Computed values

| compound | space group | case | theory | remark | ΔE$_f$ [eV/atom] | observed |
|---|---|---|---|---|---|---|
| Mg2GdLi | I4/mmm | - | r2SCAN meta-GGA | - | 0.02 | - |
| cubic GeTa | P2$_1$3 | - | AM05 | doubtful: it includes the strain energy of another functional's geometry | -0.37 | - |
| CuZrF6 | I4/m | - | DFT (PBEsol) | - | -2.87 | - |
| Bi2CN2O2 | P63/mmc | - | GAM | - | -0.47 | - |
| orthorhombic AsBiMoTa | Imm2 | - | LAK | doubtful: it includes the strain energy of another functional's geometry | 0.26 | - |
| NiRu | Pm-3m | - | DFT (PBEsol) | - | 0.28 | - |
| hexagonal C$_2$Hf$_3$ScTe$_2$ | P-6m2 | - | r2SCAN meta-GGA | - | -1.01 | - |
| BiTe | F-43m | - | r2SCAN meta-GGA | - | 0.24 | BiTe (P-3m1): formation enthalpy = -34 kJ/mol (298 K, EMF of concentration cells) |
| rhombohedral Fe$_4$Hf$_3$Sn | R-3m | - | MACE-MPA-0 (machine-learned potential) | - | -0.25 | - |
| monoclinic Ag$_6$In$_2$Ni$_3$ | C2/m | - | AM05 | doubtful: it includes the strain energy of another functional's geometry | 0.11 | - |
| trigonal C$_4$Nb$_3$Ti$_3$ | P3m1 | - | mBEEF | doubtful: it includes the strain energy of another functional's geometry | -0.59 | - |
| In2Ga3As2Sb3 | R3m | - | GAM | - | -0.13 | - |
| monoclinic Cd$_2$O$_{10}$P$_2$U | C2/m | - | r2SCAN meta-GGA | - | -2.43 | - |
| rhombohedral AsGa$_2$O$_7$PZn | R3 | - | AM05 | doubtful: it includes the strain energy of another functional's geometry | -1.38 | - |
| monoclinic CoNiPt$_{10}$ | P2/m | - | mBEEF | not the ground state; doubtful: it includes the strain energy of another functional's geometry | -0.05 | - |
| trigonal CHfNbSn | P-3m1 | - | r2SCAN meta-GGA | - | -0.70 | - |
| triclinic C$_4$H$_5$N$_3$Se$_5$ | P-1 | - | HSE06+D3(BJ) | doubtful: it includes the strain energy of another functional's geometry | 0.19 | - |
| cubic F$_3$HgTl | Pm-3m | - | r2SCAN meta-GGA | doubtful: two programs disagree under PBEsol | -1.70 | - |
| Co3Au3Ag2 | Pm | - | r2SCAN meta-GGA | - | 0.23 | - |
| BaSr4La | Amm2 | - | BEEF-vdW | doubtful: it includes the strain energy of another functional's geometry | 0.10 | - |
| tetragonal Al$_2$CoCrRh$_4$ | P4/mmm | - | r2SCAN meta-GGA | - | -0.61 | - |
| tetragonal ordered In$_{0.5}$Al$_{0.5}$Te | I4/mcm | C2/c before relaxation | r2SCAN meta-GGA | - | -0.47 | - |
| rhombohedral BiCuSeTe | R3m | - | mBEEF | - | -0.06 | - |
| rhombohedral RbS$_2$V | R-3m | - | PET-OMat-S (machine-learned potential) | - | -0.96 | - |